Calculated properties

[r2SCAN] CrB4 (space group P42/mnm): formation energy per atom = 0.19 eV atom⁻¹
[r2SCAN] BaCaSn (space group P4/nmm): formation energy per atom = -0.81 eV atom⁻¹
[HSE06] barium zinc fluoride (Ba2ZnF6) (space group I4/mmm): volume = 15.4 Å3/atom
[r2SCAN+rVV10] stannite Cu2CdGeTe4: formation energy per atom = -0.20 eV atom⁻¹
[r2SCAN] uranium rhenium silicide (U4Re7Si6) (space group Im-3m): volume = 16.4 Å3/atom [experiment: volume 16.36 Å³/atom (diffraction)]
[r2SCAN+rVV10] copper iron bromide (CuFeBr4) (space group P-42c): computed min. direct gap = 0.89 eV
[a Pourbaix diagram (r2SCAN, with tabulated energies of ions and oxides)] cobalt gallium germanide (Co6Ga5Ge3) (space group R3m), pH: 7: thermodynamic driving force for aqueous decomposition at pH 7 and a potential of 1.23 V = 4.08 eV atom⁻¹, mole fraction of constituent elements other than O and H leached or evolved as gas at 1.23 V, pH 7 = 21 %, volume of oxygen-bearing solid decomposition products relative to the original volume at 1.23 V and pH 7 = 1.8
[r2SCAN] BiSc4O4Br (space group Imma): formation energy per atom = -2.94 eV atom⁻¹
[PBE] Cs3W2Cl9 (space group R3m): mass per unit volume = 4.07 g cm⁻³, E_hull (compound itself excluded from the hull) = 19 meV per atom, energy of cohesion = 3.67 eV atom⁻¹
[r2SCAN] CaBiO2Cl (space group I4mm): computed min. direct gap = 3.00 eV, computed Eg^SOC = 2.57 eV
[r2SCAN] sodium lutetium sulfide (NaLu5S8) (space group C2/m): volume = 23.3 Å3/atom
[r2SCAN] LiSbS2 (space group Pnma): magnetization M = 0.00 μB per atom
[r2SCAN] HgZr5Se4 (space group R3m): volume = 20.7 Å3/atom
[r2SCAN+rVV10] manganese cobalt phosphide (MnCoP) (space group P4/nmm): largest atom-resolved magnetic moment = 3.38 μ_B, spontaneous magnetization = 0.00 T, unsigned degree of spin polarisation at EF = 0.0 %, energy change from FM to the most stable non-FM ordering = -43 meV per magnetic atom [experiment: MnCoP (Pnma): saturation moment per atom 1 μB (approximate)]
[r2SCAN+rVV10] mercury cadmium telluride (HgCdTe2) (space group Pmn21): magnetization M = 0.00 μB per atom
[HSE06] Ru2Se3Br (space group R-3): computed bandgap = 0.84 eV
[r2SCAN] Na2AgAuS2 (space group C2/c): mass per unit volume = 5.02 g cm⁻³, E_hull (compound itself excluded from the hull) = 1 meV per atom, energy of cohesion = 3.16 eV atom⁻¹
[r2SCAN] aluminum niobium oxide (AlNb3O6) (space group R-3): formation energy per atom = -2.71 eV atom⁻¹
[r2SCAN+U] Zn3MnO4 (space group Pmn21): computed bandgap = 0.55 eV
[r2SCAN] Mg3Sc2Si3O12 (space group Ia-3d): formation energy per atom = -3.19 eV atom⁻¹
[r2SCAN] scandium iron ruthenium boride (Sc2FeRu5B2) (space group P4/mbm): formation energy per atom = -0.51 eV atom⁻¹
[r2SCAN] Mn12Ge4N3 (space group P4/m): volume = 13.0 Å3/atom
[r2SCAN+D4] Si2H5Cl3 (space group Cm): volume = 20.0 Å3/atom
[r2SCAN+rVV10] AcAsSe (space group P21/m): magnetization M = 0.00 μB per atom